Calculations on Co2Sc2O3Se2 (Immm) with r2SCAN (remark: the magnetic order is undecided) yield a highest magnetic moment on any atom of 2.35 Bohr magnetons and a magnetisation μ0M of 0.50 T.
With PBEsol+DMFT at 600 K with a fixed double counting, we obtain for Er2RuIr3 (P63/mmc) (remark: 4f levels left out) a magnetic-ion share of the DMFT DOS at the gap edge where that share is smaller (0 if gapless or if a wide band sets the gap) of 0.00 %.
With r2SCAN, we obtain for Sc6Bi5Te (C2/m) a bulk elastic modulus of 64 GPa.
Calculations on dichromium pentafluoride (C2/c) with r2SCAN yield a highest magnetic moment on any atom of 3.03 Bohr magnetons, a magnetisation μ0M of 0.00 T and a ferromagnetic stabilization energy relative to the lowest competing magnetic order of -12 meV per magnetic atom. Experimentally, it has an ordered moment of 2.66 μB (for Cr, 2 K, neutron powder diffraction).
Calculations on Ti2NH (P3m1) with PBEsol+DMFT at 600 K with a fixed double counting, paramagnetic yield an energy gap from paramagnetic DMFT of 0.0 eV, a DMFT mass enhancement 1/Z of 1.17, a coefficient of the T-linear electronic heat capacity per formula unit in DMFT of 3.0 mJ/(mol K²), a maximum instantaneous local moment along a single axis (DMFT) of 1.55 Bohr magnetons and a largest long-time local moment (z component, paramagnetic DMFT) of 0.07 Bohr magnetons.
With r2SCAN, we obtain for arsenopyrite-type RuSbTe a modulus of rigidity of 81 GPa and an elastic modulus (E) of 197 GPa.
Calculations on ditin trioxide (R-3) (scheme: MBD-FI, parts: layers) with HSE06 without dispersion (on r2SCAN+rVV10's structures) yield a HSE06 interlayer binding energy without van der Waals correction of -1.3 meV/Å².
Calculations on zinc-blende MgSe (F-43m) with the RPA on formation and cohesion (on r2SCAN's orbitals) yield a cohesive energy in the random-phase approximation of 3.39 eV/atom and a RPA formation energy of -1.517 eV/atom. In experiments on MgSe (phase not stated), the cohesive energy is 662 kJ/mol (heats of formation) and the formation enthalpy is -272.9 kJ/mol.
Calculations on tetragonal lithium manganese dioxide with r2SCAN yield a theoretical bandgap of 1.6 eV.
Calculations on Co3Ga2Sn2 (Immm) with r2SCAN yield a modulus of rigidity of 62 GPa and an elastic modulus (E) of 161 GPa.
Calculations on Ca5Sb3Cl (P63/mcm) with r2SCAN+rVV10 yield a mean atomic volume of 28 Å^3/atom.
With r2SCAN+rVV10, we obtain for uzonite (tetraarsenic pentasulfide) a magnetic moment of 0.0 μ_B/atom.